{"formula": "Co1 H6 Na1 Pb1", "sg": "Cm", "xc": "LDA", "remark": "doubtful", "electron effective mass m* [m_0]": 0.72}
{"formula": "F6 H1 Pd1", "sg": "C2/m", "case": "(001) in-plane biaxial strain of +1.5%, no out-of-plane cell relaxation", "xc": "r2SCAN+D3(BJ)", "mean nearest-neighbour (NN) spacing [angstrom]": 1.596, "minimum first-shell distance around Pd [angstrom]": 1.867, "longest center-to-vertex distance in the Pd coordination polyhedron [angstrom]": 1.940}
{"formula": "cubic zinc selenide", "xc": "GW (G0W0@PBEsol)", "calculated minimum vertical band gap [eV]": 2.356, "experimental value": "band gap = 2.6 eV (300 K)"}
{"formula": "C₂₃H₂₅NO₄", "sg": "P-1", "case": "at p = 1 GPa", "xc": "HSE06+D3", "calculated minimum vertical band gap [eV]": 2.636}
{"formula": "gallium(II) sulfide", "sg": "R-3m", "case": "at p = 4 GPa", "xc": "r2SCANh", "calculated band gap [eV]": 2.1, "experimental value": "GaS (3-layer polytype, R-3m): band gap = 2.55 eV (film, room-temperature photoluminescence)"}
{"formula": "Cu7 In1 O4", "sg": "C2/m", "xc": "SevenNet-l3i5 (machine-learned potential)", "remark": "doubtful: it relaxed to a cell whose proportions differ from the given one's by over 8%", "ΔEf [eV per atom]": -0.5}
{"formula": "Mg4 S1 Se4 Zn1", "sg": "P1", "xc": "PBEsol", "harmonic mean of the directional hole effective masses [m_0]": 0.474}
{"formula": "Si3 Sr2", "sg": "Cmcm", "xc": "PBEsol", "ΔEf [eV per atom]": -0.4}
{"formula": "Cs1 Na1 Po1", "sg": "P4/nmm", "xc": "PBEsol", "cell volume per atom [Å3/atom]": 42}
{"formula": "zircon-type lanthanum vanadate", "xc": "HSE06", "C33 [GPa]": 299.3, "C44 [GPa]": 37.85, "Voigt-Reuss-Hill Poisson ratio ν_VRH": 0.353, "polycrystalline longitudinal elastic wave velocity vl [km s⁻¹]": 5.918, "polycrystalline shear wave velocity [km s⁻¹]": 2.823, "Debye temperature (elastic) [K]": 382.4}
{"formula": "Cl6 La1 Na3", "sg": "R3", "xc": "r2SCAN0", "calculated minimum vertical band gap [eV]": 7.923}
{"formula": "Al4 As4 In3 P3", "sg": "R3m", "xc": "r2SCAN", "ΔEf [eV per atom]": -0.5}
{"formula": "C₁₀H₆In₂F₄N₄", "sg": "C2/m", "xc": "HSE06+D3", "calculated minimum vertical band gap [eV]": 4.467}
{"formula": "tetragonal calcium titanate", "case": "uniaxially strained by +1.6% along [100]", "xc": "LDA", "remark": "doubtful", "electron effective mass m* [m_0]": 0.86}
{"formula": "Rb3 S4 Ta1", "sg": "I-43m", "xc": "PBEsol", "harmonic mean of the directional hole effective masses [m_0]": 1.524}
{"formula": "Fe4 Ni3 Pt1", "sg": "C2", "case": "+4.5% strain along [100], no Poisson relaxation", "xc": "PET-OMat-S (machine-learned potential)", "E(ε) − E(0) [meV atom⁻¹]": 20.23, "uniaxial stress σ (positive in tension) [GPa]": 11.25}
{"formula": "Al3SbAs2", "sg": "P-3m1", "xc": "RPA@r2SCAN", "ΔEf [eV per atom]": -0.2}
{"formula": "Al2 P2 Sr1", "sg": "P6₃/mmc", "xc": "r2SCAN+D3(BJ)", "cell volume per atom [Å3/atom]": 22}
{"formula": "B2 F2 O3 Sr1", "sg": "P31m", "xc": "rev-vdW-DF2", "remark": "doubtful", "harmonic mean of the directional hole effective masses [m_0]": 1.812}
{"formula": "Al3 Cr1", "sg": "I4/mmm", "case": "uniaxially strained by -1% along [001]", "xc": "LDA", "remark": "not the ground state", "calculated band gap [eV]": 0.0}
{"formula": "Ag3AlGa2S6", "sg": "P31c", "case": "+0.8% uniaxial strain along [11-20]", "xc": "PBEsol", "cell volume per atom [Å3/atom]": 18}
{"formula": "hcp Co", "sg": "P63/mmc", "case": "-1.6% uniaxial strain along [1-100]", "xc": "HSE06", "calculated band gap [eV]": 0.0, "experimental value": "unstrained Co (P63/mmc): band gap = 0 eV (a metal, no gap)"}
{"formula": "orthorhombic MnCoSi", "sg": "Pnma", "case": "uniaxially strained by -1% along [010]", "xc": "PBEsol", "average DOS within approximately ±0.4 eV of the Fermi level [states/eV per atom]": 0.738, "DOS spin polarization near EF [%]": -18.12, "maximum spin magnetic moment on a single atom [Bohr magnetons]": 2.716, "E(ε) − E(0) [meV atom⁻¹]": 0.778, "uniaxial stress σ (positive in tension) [GPa]": -1.862, "experimental value": "unstrained MnCoSi (Pnma): ordered moment = 2.6 μB (for Mn, 4.2 K, neutron diffraction)"}
{"formula": "magnesium orthogermanate", "sg": "I4/mmm", "xc": "r2SCAN", "harmonic mean of the directional hole effective masses [m_0]": 1.250, "median optical transition energy E_med [eV]": 11.52}
{"formula": "Hf1 K1 La1 O6 Ti1", "sg": "F-43m", "xc": "HSE06", "remark": "doubtful: it includes the strain energy of another functional's geometry", "ΔEf [eV per atom]": -3.2}
{"formula": "Ag1 La2 Pb1", "sg": "Fm-3m", "xc": "HSE06", "cell volume per atom [Å3/atom]": 30}
{"formula": "Cu4 Pd1 Sr1", "sg": "P-6m2", "xc": "r2SCAN", "cell volume per atom [Å3/atom]": 16}
{"formula": "Co3 Ni4", "sg": "I4/mmm", "case": "at p = 6 GPa", "xc": "PBEsol+DMFT", "largest screened d-shell local moment in the paramagnetic phase [Bohr magnetons]": 0.960, "largest instantaneous d-shell magnetic moment [Bohr magnetons]": 1.631, "QP mass enhancement": 2.198}
{"formula": "Ba2 O6 Te1 Zn1", "sg": "R-3m", "xc": "mBJ", "remark": "doubtful", "harmonic mean of the directional hole effective masses [m_0]": 2.063}
{"formula": "Al3 Ir2 Mn1", "sg": "P4/mmm", "case": "-2.4% biaxial strain parallel to (110)", "xc": "vdW-DF-cx", "net magnetization [μ_B/atom]": 0.2}
{"formula": "tetragonal mercury(II) oxide", "xc": "HSE06", "calculated band gap [eV]": 0.0, "experimental value": "HgO (Pnma): band gap = 2.2 eV (at an unstated temperature)"}
{"formula": "NbMnAl", "sg": "P63/mmc", "case": "no spin", "xc": "r2SCAN", "average DOS within approximately ±0.4 eV of the Fermi level [states/eV per atom]": 1.383, "energy relative to the FM-initialized state [meV per Mn atom]": 1096}